With HSE, we obtain for HfTi2Cr (Immm) a calculated band gap of 0.00 eV.

With AM05, we obtain for silver plumbite (C2/c) a volume per atom of 17.3 Å³/atom. In experiments on it, the volume is 17.34 Å³/atom (diffraction).

Calculations on Na2InSbI6 (R3) with DFT-LDA (remark: doubtful: it includes the strain energy of another functional's geometry) yield a formation energy from the elements of -0.98 eV atom⁻¹.

With WC, we obtain for CsRbNa2S2 (P4mm) a volume per atom of 28.6 Å³/atom.